Calculated properties

* tetragonal I2LiTl in I4/mcm: PBEsol, Reuss's bound at 300 K bulk modulus in the Reuss approximation at 300 K calculated with the PBEsol functional 17 GPa
* TaP in I41md: PBEsol, Reuss's bound at 300 K bulk modulus in the Reuss approximation at 300 K calculated with the PBEsol functional 213 GPa; vs experiment: bulk modulus = 225 GPa (synchrotron XRD in a diamond anvil cell)
* cubic Ba4Bi3 in I-43d: PBEsol, Reuss's bound at 300 K bulk modulus in the Reuss approximation at 300 K calculated with the PBEsol functional 25.7 GPa
* Tm4IrHg3 in P4/mmm: PBEsol, Reuss's bound at 300 K bulk modulus in the Reuss approximation at 300 K calculated with the PBEsol functional 89.2 GPa
* rock-salt LaO in Fm-3m: PBEsol, Reuss's bound at 300 K bulk modulus in the Reuss approximation at 300 K calculated with the PBEsol functional 133.7 GPa
* LiTi3N4 in Cmmm: PBEsol, Reuss's bound at 300 K bulk modulus in the Reuss approximation at 300 K calculated with the PBEsol functional 231 GPa
* cubic BaPRh in P213: PBEsol, Reuss's bound at 300 K bulk modulus in the Reuss approximation at 300 K calculated with the PBEsol functional 88.2 GPa
* orthorhombic Br12Li4MnZr2 in Cmmm: PBEsol, Reuss's bound at 300 K bulk modulus in the Reuss approximation at 300 K calculated with the PBEsol functional 14.7 GPa
* tetragonal ordered K0.5Na0.5TmPb2 in P4/mmm: PBEsol, Reuss's bound at 300 K bulk modulus in the Reuss approximation at 300 K calculated with the PBEsol functional 31 GPa
* orthorhombic DyGaPt in Pnma: PBEsol, Reuss's bound at 300 K bulk modulus in the Reuss approximation at 300 K calculated with the PBEsol functional 119.9 GPa
* orthorhombic AsZr3 in Pnma: PBEsol, Reuss's bound at 300 K bulk modulus in the Reuss approximation at 300 K calculated with the PBEsol functional 119.7 GPa
* tetragonal B2Ta2W in P4/mbm: PBEsol, Reuss's bound at 300 K bulk modulus in the Reuss approximation at 300 K calculated with the PBEsol functional 300 GPa
* hexagonal CuSb3Ti5 in P63/mcm: PBEsol, Reuss's bound at 300 K bulk modulus in the Reuss approximation at 300 K calculated with the PBEsol functional 126.1 GPa
* orthorhombic N3TaTi2 in Immm: PBEsol, Reuss's bound at 300 K bulk modulus in the Reuss approximation at 300 K calculated with the PBEsol functional 302.4 GPa
* orthorhombic PdAs2 (palladium diarsenide) in Pnnm: PBEsol, Reuss's bound at 300 K bulk modulus in the Reuss approximation at 300 K calculated with the PBEsol functional 118 GPa
* hexagonal DySnZn in P63/mmc: PBEsol, Reuss's bound at 300 K bulk modulus in the Reuss approximation at 300 K calculated with the PBEsol functional 67.2 GPa
* hexagonal As3K2Mo3 in P-6m2: PBEsol, Reuss's bound at 300 K bulk modulus in the Reuss approximation at 300 K calculated with the PBEsol functional 30.3 GPa
* hexagonal SnZr7 in P-6m2: PBEsol, Reuss's bound at 300 K bulk modulus in the Reuss approximation at 300 K calculated with the PBEsol functional 100.1 GPa
* hexagonal CLu2Sb in P63/mmc: PBEsol, Reuss's bound at 300 K bulk modulus in the Reuss approximation at 300 K calculated with the PBEsol functional 94.4 GPa
* orthorhombic IrTh in Pnma: PBEsol, Reuss's bound at 300 K bulk modulus in the Reuss approximation at 300 K calculated with the PBEsol functional 134 GPa
* rhombohedral BiHgTl3 in R3m: PBEsol, Reuss's bound at 300 K bulk modulus in the Reuss approximation at 300 K calculated with the PBEsol functional 32 GPa
* Hf3B2N2 in R-3m: PBEsol, Reuss's bound at 300 K bulk modulus in the Reuss approximation at 300 K calculated with the PBEsol functional 262 GPa
* tetragonal B2C2Y in P4/mbm: PBEsol, Reuss's bound at 300 K bulk modulus in the Reuss approximation at 300 K calculated with the PBEsol functional 155.2 GPa; vs experiment: bulk modulus = 116 GPa (polycrystal)
* tetragonal ErGa2Zn2 in I4/mmm: PBEsol, Reuss's bound at 300 K bulk modulus in the Reuss approximation at 300 K calculated with the PBEsol functional 85.1 GPa